DFT results

At the HSE06 level, the (110) surface of CdO (F-43m) (10.9 Å film) shows a theoretical energy gap of 1.51 eV. Measurements on bulk CdO (Fm-3m) find a band gap of 0.8 eV.
At the PBE level, the point defect Te_Bi in InGa2As2Bi (P3m1) (1 in 4) shows an a-axis lattice constant of 4.301 Å, a c-axis lattice parameter of 10.82 Å, an average distance from the dopant site to its 4 nearest neighbors of 2.864 Å and a volume change per atom of 0.240 %.
At the PET-OMat-S (machine-learned potential) level, Ga2Al2AsP3 (Fmm2) shows a Hill shear modulus of 45.85 GPa, an E_VRH of 114.2 GPa, an energy of mixing ΔE_mix (reference states: GaAlAs2 and GaAlP2, both in space group P-4m2) of 3.580 meV per atom, a Poisson's ratio (Hill) of 0.245, an empirical-model Hv of 6.923 GPa and a longitudinal acoustic velocity (polycrystalline average) of 6.241 km/s.
At the r²SCAN level, ScInGa2O6 (R3) shows a bulk modulus of 190 GPa.
At the PBE level, the point defect Va_As (q = 0) in CaMgAsBr (Pmm2) (32-atom cell, from the pure elements) shows a ΔEf of 2.89 eV.
According to MS2, the point defect Va_Pd (q = 0) in K2PdC2 (P-3m1) (30-atom cell, from the pure elements) (remark: doubtful: it includes the strain energy of another functional's geometry) has a ΔEf of 0.93 eV.
According to PBEsol, the (110) surface of LiAg2Ge (Fm-3m) (6.8 Å film) has a theoretical energy gap of 0.00 eV.
At the PBEsol level, Mn substituting for Cu in Cu2ZnGeTe4 (I-42m) (1 in 8) shows a ΔE_sub of 0.64 eV.